When CaAg2C2O6 (P-3) is calculated with rev-vdW-DF2 (remark: doubtful), the hole mass (harmonic mean over directions) is 2.220 m_e.
We ran r2SCAN on Ga2BAs3 (Cmc21) and found that its hole mass (harmonic mean over directions) is 0.180 m_e.
When LiNbO3-type MgTiO3 (R3c) (-1% biaxial strain in the (0001) plane) is calculated with PBEsol, the hole mass (harmonic mean over directions) is 1.766 m_e, the energy relative to the unstrained cell is 2.415 meV/atom and the mean in-plane stress, positive in tension is -3.849 GPa.
When α-O (C2/m) (-3% biaxial strain in the (100) plane) is calculated with HSE06+D3(BJ), the hole mass (harmonic mean over directions) is 4.456 m_e and the largest spin moment on one atom is 0.834 μB.
We ran r2SCAN+D3(BJ) on SiF4 (C2/c) (+2% biaxial strain in the (001) plane) (remark: doubtful) and found that its hole mass (harmonic mean over directions) is 7.105 m_e.
We ran rVV10 on C12H10Cl2ZnN2O4 (P-1) (remark: doubtful) and found that its hole mass (harmonic mean over directions) is 1.540 m_e.
When Cu3BrI2 (Imm2) is calculated with r2SCAN, the hole mass (harmonic mean over directions) is 0.554 m_e, the shear modulus (Hill average) is 14.54 GPa, the Young's modulus (Hill average) is 39.37 GPa, the Poisson's ratio (Hill average) is 0.354 and the longitudinal speed of sound in a polycrystal is 3.377 km/s.
When Bi2S3 (P21/c) is calculated with r2SCAN+D3(BJ), the hole mass (harmonic mean over directions) is 0.523 m_e.
We ran r2SCAN on CaAc2O4 (I4/mmm) (remark: doubtful) and found that its hole mass (harmonic mean over directions) is 0.955 m_e.
We ran rev-vdW-DF2 on nickel hexathiohypodiphosphate (C2/m) and found that its hole mass (harmonic mean over directions) is 0.760 m_e and its largest spin moment on one atom is 1.038 μB. Measurements on it find an ordered moment of 1.05 μB (monoclinic layered honeycomb, for Ni, quoted from earlier experiment).
When Li2MgSnSe4 (I-4) is calculated with TASK, the hole mass (harmonic mean over directions) is 0.775 m_e.
When Zn5S3Se2 (Cm) is calculated with r2SCAN, the hole mass (harmonic mean over directions) is 0.381 m_e.